CGe2Si2Sn in P3m1, #156
functional: SevenNet-l3i5 (machine-learned potential)
volume: 19.6 Å³ per atom

delta′-dititanium nitride, +3% biaxial strain in the (001) plane
functional: PET-OMat-S (machine-learned potential)
energy relative to the unstrained cell: 29.05 meV/atom
mean in-plane stress, positive in tension: 11.19 GPa

ordered CdS0.5Se0.5 in P3m1, #156, +1% uniaxial strain along [0001]
functional: DFT-PBE
remark: without LO-TO splitting
highest zone-center phonon: 245 cm⁻¹

Al2Ga3N6Y in P3m1, #156
functional: DFT-PBE
electron effective mass: 0.21 electron masses

ordered AlSb0.25As0.75 in P-43m, #215, +1.5% biaxial strain in the (001) plane, other dimensions held
functional: LDA+SOC
energy relative to the unstrained cell: 5.046 meV/atom
mean in-plane stress, positive in tension: 2.197 GPa

C2K2Pd in P-3m1, #164, +1.2% uniaxial strain along [0001]
functional: PET-MAD-S 1.6 (machine-learned potential)
volume: 23.9 Å³ per atom

C4Ta3W in C2/c, #15, -0.8% uniaxial strain along [100]
functional: DFT (LDA)
lattice constant a: 10.68 Å
lattice constant b: 6.248 Å
lattice constant c: 5.400 Å
density: 15.15 g/cm³
mean distance to the nearest neighbour: 2.181 Å
shortest distance from Ta to its first shell of neighbours: 2.177 Å

cubic strontium titanium oxide in Pm-3m, #221, at 4 GPa
functional: PET-MAD-S 1.6 (machine-learned potential)
volume: 11.7 Å³ per atom
experiment: SrTiO3 (Pm-3m) at ambient pressure: volume = 11.91 Å³/atom (diffraction)